Simulation summary

CaCu2Se2 in P-3m1 was studied in SevenNet-0 (machine-learned potential) (remark: without LO-TO splitting), where its maximum zone-center phonon frequency (no LO-TO splitting) equals 191 cm^-1. Within PET-OMat-S (machine-learned potential), Na$_4$KI$_5$ in Immm, orthorhombic is found to have a bulk elastic modulus of 14 GPa. Within PET-OMAD-S+D3(BJ) (machine-learned potential), BiSbTe$_3$ in Cm, monoclinic is found to have an isotropic shear modulus μ (Hill approximation) of 14.67 GPa, an isotropic Young's modulus in the Voigt–Reuss–Hill (VRH) scheme of 39.00 GPa, a maximum zone-centre vibrational frequency of the computational cell of 158.4 cm^-1, a ΔE$_{mix}$ vs. R3m Bi$_2$Te$_3$ and R3m Sb$_2$Te$_3$ of -0.242 meV/atom and a VRH Poisson's ratio of 0.329. Within GGA-PBEsol, Zr$_4$AuZn$_3$ in P4/mmm, tetragonal is found to have a heat of formation of -0.34 eV atom⁻¹. Within GGA-PBEsol, CsRbV2N4 in F-43m (-2% uniaxial strain along [110]) (remark: without LO-TO splitting) is found to have a maximum zone-center phonon frequency (no LO-TO splitting) of 1065 cm^-1. Within HSE, Na$_2$SrSiO$_4$ in I$\bar{4}$2m, tetragonal is found to have a computed band gap of 5.59 eV. Measurements on Al0.25Ga0.25In0.5P (alloy, F-43m) find a band gap of 2.25 eV (disordered alloy, at direct-indirect crossover composition). Within r2SCAN0, In$_2$GaAlP$_4$ in P$\bar{4}$m2, tetragonal is found to have a computed band gap of 3.03 eV. Within HSE, In$_2$Al$_2$PAs$_3$ in P$\bar{4}$m2, tetragonal (ε$_{biax}$ = -1% in the (110) plane) is found to have a (110) out-of-plane strain of 0.995 %. dicobalt nitride (Co$_2$N) in Pnnm, orthorhombic ([010]–[100] shear strain: +3.6%) was studied in r²SCAN, where its softest optical mode frequency at q = 0 (negative if unstable) equals 120.0 cm^-1. Within mBEEF, HgSbAs in P3m1, trigonal is found to have a density of electronic states g(E) within roughly 0.2 eV on either side of the Fermi level of 0.283 states/eV per atom and an average Fermi velocity of 8.402 10⁵ m/s. Within HISS+SOC, Cs2NaTa3O9 in P-3m1 is found to have a computed E$_g$ (direct) of 3.722 eV and a reciprocal of the direction-averaged inverse hole effective mass of 0.743 m_e. In experiments on unstrained WS2 (P63/mmc), the volume is 17.68 Å³/atom (diffraction). Within optB88-vdW, 2H-WS2 in P63/mmc (+3% uniaxial strain along [11-20]) is found to have a V/N of 18.7 Å3/atom.